Simulation summary

crystal  symmetry  method  remark  magnetic moment [μB/atom]  measured
quaternary Heusler SnNiCoMn  -  WC  -  1.19  saturation moment per atom 1.2 μB (5 K, magnetisation isotherm to 50 kOe)
MnSnN2  I-42d  DFT-LDA  not the ground state  1.23  -
PbNiFe2  F-43m, No. 216  HSE06 hybrid DFT  -  1.56  -
V4GeSn3  P-43m  r2SCAN+rVV10  not the ground state  1.41  -